{"compound": "FeB (iron monoboride)", "space_group": "Cmcm, no. 63", "method": "hybrid DFT (HSE06)", "remark": "doubtful: the run may have ended in a false, metastable or unconverged electronic or spin state", "volume [Å³ per atom]": 8.5, "measured": "FeB (Pnma): volume 8.23 Å³/atom (300 K, diffraction)"}
{"compound": "In2SnSTe2", "space_group": "P3m1, no. 156", "method": "rev-vdW-DF2", "volume [Å³ per atom]": 29.6}
{"compound": "SiP (silicon phosphide)", "space_group": "C2/m, no. 12", "method": "optB88-vdW", "volume [Å³ per atom]": 20.8, "measured": "SiP (Cmc21): volume 20.64 Å³/atom (293 K, diffraction)"}
{"compound": "VRe", "space_group": "Pm-3m", "method": "BEEF-vdW", "volume [Å³ per atom]": 14.0}
{"compound": "Ba3CaSe4", "space_group": "P4/mmm", "system": "-4.5% uniaxial strain along [110]", "method": "r²SCAN+D3(BJ)-ATM", "volume [Å³ per atom]": 32.8}
{"compound": "HfTi3P4", "space_group": "Pm-3m", "method": "DFT (r2SCAN)", "volume [Å³ per atom]": 16.2}
{"compound": "TiRu2PtAl2", "space_group": "Cmmm", "method": "r²SCAN+SOC", "volume [Å³ per atom]": 13.9}
{"compound": "WMo3S6Te2", "space_group": "P3m1, no. 156", "system": "(0001) in-plane biaxial strain of -1.2%", "method": "r²SCAN+rVV10", "volume [Å³ per atom]": 19.4}
{"compound": "Mg5PdGa", "space_group": "P4/mmm", "method": "DFT (r2SCAN)", "volume [Å³ per atom]": 19.9}
{"compound": "ZrSe2 (zirconium diselenide)", "space_group": "Cmc2_1, no. 36", "method": "r²SCAN+D3(BJ)", "volume [Å³ per atom]": 25.9}
{"compound": "pyrochlore Sc2Si2O7", "space_group": "Fd-3m", "system": "at 8 GPa", "method": "vdW-DF", "volume [Å³ per atom]": 9.3, "measured": "Sc2Si2O7 (C2/m) at ambient pressure: volume 11.47 Å³/atom (diffraction)"}
{"compound": "Re9C2N", "space_group": "P-62m", "method": "DFT (r2SCAN)", "volume [Å³ per atom]": 12.3}
{"compound": "InB3N4", "space_group": "Cm, no. 8", "system": "(001) in-plane biaxial strain of -1%", "method": "SevenNet-l3i5 (machine-learned potential)", "volume [Å³ per atom]": 9.0}
{"compound": "Sb2Te2SeS", "space_group": "P-1, no. 2", "method": "rev-vdW-DF2", "volume [Å³ per atom]": 30.5}
{"compound": "MgZnO2", "space_group": "I41/amd", "system": "at 5 GPa", "method": "PBEsol+U", "volume [Å³ per atom]": 8.8}
{"compound": "AgAlGeSe4", "space_group": "I-4, no. 82", "method": "SCAN0", "volume [Å³ per atom]": 25.0}
{"compound": "Ta2ZrTiSi2", "space_group": "C2/m", "method": "PET-OMat-S (machine-learned potential)", "volume [Å³ per atom]": 16.7}
{"compound": "AsBi2P3", "space_group": "Cm, no. 8", "method": "r²SCAN+D3(BJ)", "volume [Å³ per atom]": 25.8}
{"compound": "RbCsAg2Au2P2", "space_group": "C2, no. 5", "method": "AM05", "volume [Å³ per atom]": 32.0}
{"compound": "Pt3In", "space_group": "P6_3/mmc, no. 194", "method": "DFT-LDA", "volume [Å³ per atom]": 15.8, "measured": "Pt3In (Pm-3m): volume 15.86 Å³/atom (diffraction)"}
{"compound": "Ti2Fe3S4", "space_group": "Cm", "method": "DFT (r2SCAN)", "remark": "doubtful", "volume [Å³ per atom]": 15.7}
{"compound": "TiSiC2", "space_group": "R3m", "method": "DFT (PBEsol)", "volume [Å³ per atom]": 11.6}
{"compound": "ScCo3B", "space_group": "Pm-3m", "method": "hybrid DFT (HSE06)", "remark": "doubtful", "volume [Å³ per atom]": 12.7}
{"compound": "Ag4Al", "space_group": "Cmmm, no. 65", "method": "r²SCAN+D4+SOC", "volume [Å³ per atom]": 18.0}
{"compound": "Co3Al", "space_group": "Fm-3m, no. 225", "method": "revTPSS", "volume [Å³ per atom]": 11.0}
{"compound": "Rb3K3Hg3Te2Se", "space_group": "Imm2, no. 44", "method": "DFT (PBEsol)", "volume [Å³ per atom]": 34.6}
{"compound": "zinc-blende cadmium telluride", "system": "uniaxial strain ε = -1.6% along [110]", "method": "DFT (PBEsol)", "volume [Å³ per atom]": 34.0, "measured": "unstrained CdTe (F-43m): volume 34.01 Å³/atom (diffraction)"}
{"compound": "In4GaPAs4", "space_group": "Imm2, no. 44", "method": "DFT (PBEsol)", "volume [Å³ per atom]": 26.4}
{"compound": "MgHg6Se5Te2", "space_group": "R3m, no. 160", "system": "(0001) in-plane biaxial strain of -1.6%", "method": "hybrid DFT (HSE06)", "volume [Å³ per atom]": 30.2}
{"compound": "CaAgInSi2", "space_group": "I-4m2", "method": "MACE-MPA-0 (machine-learned potential)", "volume [Å³ per atom]": 20.9}
{"compound": "Na2CdI4", "space_group": "Cmmm, no. 65", "method": "DFT (PBEsol)", "volume [Å³ per atom]": 36.0}
{"compound": "B1 scandium monosulfide", "system": "uniaxial strain ε = -0.75% along [001]", "method": "hybrid DFT (HSE06)", "volume [Å³ per atom]": 17.3, "measured": "unstrained ScS (Fm-3m): volume 17.23 Å³/atom (diffraction)"}